Calculated properties

Compound  Space group  Method  Remark  Volume [Å³/atom]  experiment
BaSrLa2Al4O12  I4/mmm  r2SCAN  -  11.2  -
monoclinic Pd4PtTa2  No. 12  r2SCAN  -  15.5  -
monoclinic Ga2In2Se5Te  No. 8  r²SCAN+D4  -  27.0  -
monoclinic Al2Ga5InN2P6  No. 8  PBEsol  -  18.6  -
MnZn2N3  Cmc21  r2SCAN  not the ground state  11.2  -
orthorhombic Ge2PdPt3  No. 26  PBEsol  -  15.3  -
monoclinic CuGa3In  No. 11  PBEsol  -  17.6  -
tetragonal Ba4Hf2S12TiZr  No. 107  r2SCAN  -  24.5  -
B8 AlP  -  OFR2  -  16.0  -
Ta2W3  Fmmm  PBEsol  -  16.3  -
trigonal BaMg2NO8P  No. 143  r2SCAN  -  14.3  -
orthorhombic Cl2Zr  No. 42  r²SCAN+D3(BJ)  -  21.5  Cl2Zr (R3m): volume = 21.33 Å³/atom (diffraction)